First-principles data

Calculations on tetragonal AgAuZnGeTe4 (space group I-4) with DFT (PBEsol) yield an energy of formation of -0.1 eV per atom.

With BEEF-vdW, we obtain for hexagonal close-packed aluminium a density of states within about 0.2 eV of the Fermi level of 0.412 states/eV per atom, a mean Fermi velocity of 14.96 10⁵ m/s, a Drude plasma energy (mean over directions) of 12.69 eV, a Drude plasma energy (in the basal plane) of 12.43 eV, a Drude plasma energy (along c) of 13.18 eV and a resistivity times mean free path, ρλ (mean over directions) of 4.796 10⁻¹⁶ Ω m². Measurements on Al (Fm-3m) find a plasma energy of 12.3 eV (Drude fit to optical data), a plasma energy of 14.76 eV (Drude parameter), a plasma energy of 14.9 eV and a product of resistivity and mean free path of 7.6 10⁻¹⁶ Ω m² (single crystal, by Fuchs' model, residual resistivity against thickness).

With DFT (r2SCAN), we obtain for tetragonal Al4P3As (space group I-42m) (+2.4% uniaxial strain along [001]) a lattice constant a of 5.481 Å, a lattice constant c of 11.31 Å, a density of 2.697 g/cm³, a mean distance to the nearest neighbour of 2.388 Å, a shortest distance from P to its first shell of neighbours of 2.377 Å and a longest distance from P to its first shell of neighbours of 2.385 Å.

Calculations on hexagonal Mo2SnC (space group P-6m2) with DFT (PBEsol) (remark: doubtful: two programs disagree under PBEsol) yield a resistivity at 300 K of 46 μΩ cm.

With rVV10, we obtain for trigonal Ti2SSe2Te (space group P3m1) a volume of 23 Å³ per atom.

Calculations on MgPt6Ag (space group Fm-3m) with DFT-LDA yield a shear modulus (Hill average) of 77.12 GPa, a Young's modulus (Hill average) of 209.3 GPa, an elastic constant C11 of 310.3 GPa, an elastic constant C12 of 210.3 GPa, an elastic constant C44 of 103.1 GPa and a Poisson's ratio (Hill average) of 0.357.

Calculations on rhombohedral Sr3La4O9 (space group R32) (on the lattice of Ba3La4O9) with DFT (PBEsol) yield a lowest optical phonon at the zone centre (negative if imaginary) of -49.73 cm⁻¹, a mean electronic relative permittivity of 4.113, a long-wavelength refractive index (mean over directions) of 2.028 and a birefringence (extraordinary less ordinary index) of -0.010.

Calculations on monoclinic BaZrAsPO8 (space group Cm) (-0.8% biaxial strain in the (001) plane) with DFT (PBEsol) yield an energy relative to the unstrained cell of 0.708 meV/atom and a mean in-plane stress, positive in tension of -0.917 GPa.